- Mg2CdZn3O6 (space group P3m1): MACE-MPA-0 (machine-learned potential) bulk modulus K 114 GPa
- InPb (space group R-3m): PET-OMat-S (machine-learned potential) bulk modulus K 37 GPa
- GaAlAsSb (space group P3m1): PBE bulk modulus K 52 GPa
- AuSn (space group R$\bar{3}$m): PBEsol bulk modulus K 71 GPa
- K (space group Im-3m): SevenNet-0 (machine-learned potential) bulk modulus K 2 GPa; vs measured: bulk modulus 3.2 GPa (isothermal)
- rock-salt HfN (space group Fm$\bar{3}$m): optB88-vdW bulk modulus K 276 GPa; vs measured: bulk modulus 260 GPa
- Li$_2$CdSiTe$_4$ (space group I$\bar{4}$): r2SCAN bulk modulus K 28 GPa
- Cu3TaTe4 (space group P-43m): PET-OMAD-S (machine-learned potential) bulk modulus K 32 GPa
- Mo: AM05 bulk modulus K 288 GPa; vs measured: bulk modulus 260 GPa (bcc, 293 K, adiabatic)
- TiVSi2 (space group R-3m): PET-MAD-S 1.6 (machine-learned potential) bulk modulus K 127 GPa
- HfSSe (space group P$\bar{3}$m1): PBE+D3(BJ) (remark: doubtful: differences from other cells or methods may come from unequal k-meshes, smearings or other settings) bulk modulus K 37 GPa
- wurtzite BP: r2SCAN bulk modulus K 171 GPa; vs measured: BP (diamond-like, F-43m): bulk modulus 174 GPa